Calculated properties

| compound | space group | system | method | result | measured |
|---|---|---|---|---|---|
| ordered Sc0.8In0.2N | #71 | biaxial ε∥ = +0.75%, (100) plane | PET-OMat-S+D3(BJ) (machine-learned potential) | volume 11.6 Å³/atom | - |
| Mn2Ni2N | Cmmm | - | GGA-PBE | energy of formation -0.15 eV/atom | - |
| cinnabar-type cadmium telluride | - | - | r²SCAN+D3(BJ) | energy of formation -0.44 eV/atom | CdTe (F-43m): formation enthalpy -92.5 kJ/mol (single crystal, 298 K) |
| emplectite CuBiS2 | - | [100] axis strained uniaxially by +3% | PET-OMAD-S (machine-learned potential) | volume 21.5 Å³/atom | unstrained CuBiS2 (Pnma): volume 21.81 Å³/atom (diffraction) |
| ordered In0.5Ga0.5S0.5Se0.5 | #187 | - | MACE-MPA-0+D3(BJ) (machine-learned potential) | lowest optical phonon at the zone centre (negative if imaginary) 20.82 cm⁻¹ | - |
| YInN2 | #11 | (010) biaxial strain, ε∥ = +3%, ε⊥ = 0 | GGA-PBEsol | calculated smallest direct gap 0.367 eV | - |
| LaNdH6 | R-3m | -3% uniaxial strain along [11-20], other dimensions held | GGA-PBE | largest spin moment on one atom 2.922 μB; energy relative to the unstrained cell 5.393 meV/atom; uniaxial stress, positive in tension -5.413 GPa | - |
| B4N3As | #187 | - | MACE-MPA-0+D3(BJ) (machine-learned potential) | energy of formation 0.13 eV/atom | - |
| InGaAl2O6 | R3 | - | SevenNet-l3i5+D3(BJ) (machine-learned potential) | lowest optical phonon at the zone centre (negative if imaginary) 164.4 cm⁻¹ | - |
| FeIrNi2 | #25 | - | GGA-PBE | volume 12.1 Å³/atom | - |
| calcium selenogallate | #82 | - | r²SCAN | density 4.399 g/cm³; mean distance to the nearest neighbour 2.484 Å; lattice constant a 6.608 Å; lattice constant c 8.565 Å; mean distance from the Ca site to its 4 nearest neighbours 2.968 Å | CaGa2Se4 (BaIn2Se4 type, Fddd): density 4.68 g/cm³ (directly measured density) |
| ordered CaHf0.5Zr0.5O3 | #123 | - | GGA-PBEsol | energy of formation -3.26 eV/atom | - |